| compound | space group | case | functional | remark | net magnetic moment [μB per atom] | measured |
|---|---|---|---|---|---|---|
| L10 FePt | - | (001)-plane biaxial strain: +1.5% | optB88-vdW | - | 1.69 | unstrained FePt (P4/mmm): net moment = 1.7 μB/atom |
| VTaO4 | Cmmm | +1.2% uniaxial strain along [001] | DFT (PBE) | - | 0.33 | - |
| Cs2Bi2Cr2O7 | C2/m | - | PBE+U | - | 0.00 | - |
| CrTaN2 | P4/mmm | in the TiTaN2 lattice | LAK | - | 0.69 | - |
| CrN | I4/mmm | - | HSEsol | - | 0.00 | - |
| CsMgFeF6 | Imma | - | PBE+U | - | 0.00 | - |
| Mn3Co3Ni2N2 | P4mm | - | optB88-vdW | - | 1.09 | - |
| MnHgSe2 | Cm | +3% uniaxial strain along [001] | PBE0 | - | 0.00 | - |
| Li2HfVO4 | P4/mmm | - | DFT (PBE) | - | 0.24 | - |
| Nd2SbO2 | I4/mmm | (110)-plane biaxial strain: +1% | DFT (PBE) | - | 1.23 | - |
| NdS | Fm-3m | - | LDA (VWN) | - | 1.83 | - |
| WVS3Se | P3m1 | +3% [11-20] uniaxial strain | DFT (r2SCAN) | - | 0.16 | - |
| Li2NiAs2O7 | Imma | - | DFT (r2SCAN) | - | 0.00 | - |
| MnFePdNi5 | P4/mmm | - | r²SCAN+rVV10 | - | 1.33 | - |
| Eu3STe2 | P-3m1 | - | DFT (PBE) | - | 3.50 | - |
| Li4V3Cr5O16 | Cm | - | DFT (r2SCAN) | - | 0.61 | - |
| CoCuAl | P3m1 | - | DFT (LDA) | - | 0.25 | - |
| FeCoB | Fmmm | - | DFT (LDA) | - | 0.87 | - |
| DySnPBr | R3m | - | rVV10 | - | 1.06 | - |
| CuIn2SnO6 | P-6m2 | (0001)-plane biaxial strain: -1% | DFT (r2SCAN) | - | 0.13 | - |
| SrMnO3 | Pm-3m | - | DFT (PBEsol) | not the ground state | 0.60 | - |
| TaCoAl2 | P4/mmm | - | DFT (PBE) | doubtful | 0.10 | - |
| Pb4Mn4PAs3 | Pmm2 | - | DFT (PBEsol) | - | 0.00 | - |
| Sr2ZrFeO6 | Fm-3m | +1.6% [110] uniaxial strain | DFT (r2SCAN) | - | 0.20 | - |